| compound | symmetry | system | functional | remark | result | measured |
|---|---|---|---|---|---|---|
| orthorhombic ZnHgCdTe3 | Imm2, orthorhombic | - | DFT (PBEsol) | - | computed min. direct gap 0.215 eV | - |
| orthorhombic Pt2Co3Fe3 | Pmmm, orthorhombic | +1.5% axial strain in the [100] direction | rSCAN | - | electronic DOS in a window of about ±0.2 eV centered on the Fermi energy 0.741 states/eV per atom; near-E_F spin polarization -63.63 %; highest spin magnetic moment among all atomic sites 3.043 μB | - |
| orthorhombic AlGa2N3 | Immm, orthorhombic | - | DFT (PBEsol) | - | bulk modulus 243 GPa | - |
| MnTe | P63/mmc | at 2 GPa | MACE-MPA-0 (machine-learned potential) | - | volume 22.5 Å³/atom | MnTe (P63/mmc) at ambient pressure: volume = 25.25 Å³/atom (diffraction) |
| orthorhombic ZrSrO3 | Pnma, orthorhombic | -0.75% axial strain in the [010] direction | DFT (PBEsol) | - | computed min. direct gap 3.801 eV | - |
| monoclinic Sc5InN6 | Cm, monoclinic | - | WC | - | hole effective mass m_h* harmonically averaged over directions 0.412 mₑ | - |
| cubic GeC7 | P-43m, cubic | +1% equibiaxial strain in (001), other strain components zero | DFT (PBE) | - | average electron effective mass 0.43 mₑ | - |
| ZrTiS2Se2 | P-3m1 | - | DFT (PBEsol) | - | computed bandgap 0.00 eV | - |
| hexagonal GaMn6DyGe5 | P-6m2, hexagonal | - | DFT (PBE) | - | ΔH_f -0.29 eV per atom | - |
| orthorhombic NbPb2AlO6 | Amm2, orthorhombic | Amm2-ordered, unlike-pair fraction 67% | DFT (PBE) | - | hole effective mass m_h* harmonically averaged over directions 0.568 mₑ; energy per atom referenced to the Pmm2 atomic arrangement 16.83 meV/atom; shear modulus (VRH average) 41.51 GPa; polycrystalline Young's modulus (Hill) 113.8 GPa; maximum phonon frequency at Γ (simulation cell) 802.5 cm^-1; ν_VRH 0.370 | - |
| 4H-Ag | P63/mmc, hexagonal | - | EAM (force field) | - | volume 17.1 Å³/atom | volume = 18.04 Å³/atom (diffraction) |
| tetragonal SnPbSeTe | P4/mmm, tetragonal | -1% equibiaxial strain in (001) | PET-OMat-S (machine-learned potential) | - | volume 31.3 Å³/atom | - |
| orthorhombic ZnPb2F6 | Immm, orthorhombic | - | GLLB-SC | - | average electron effective mass 0.70 mₑ | - |
| monoclinic GeSi2N4 | P21/m, monoclinic | +1% equibiaxial strain in (001) | HSE06@PBE | - | computed bandgap 5.31 eV | - |
| rhombohedral Al7Pt | R-3m, rhombohedral | - | EAM (force field) | doubtful: it relaxed to a cell whose proportions differ from the given one's by over 8% | volume 16.1 Å³/atom | - |
| tetragonal InAgS2 | - | -2% equibiaxial strain in (110) | r2SCAN meta-GGA | - | unit cell dimension a 5.904 Å; unit-cell edge length c 11.10 Å; theoretical density 4.927 g/cm³; nearest-neighbor distance averaged over all atoms 2.486 Å; shortest bond length from Ag to its first coordination sphere 2.545 Å; longest Ag–X distance (X = first-shell neighbor) 2.549 Å | unstrained InAgS2 (chalcopyrite, I-42d): a = 5.836, c = 11.179 Å, density = 5 g/cm³ (low-temperature form) |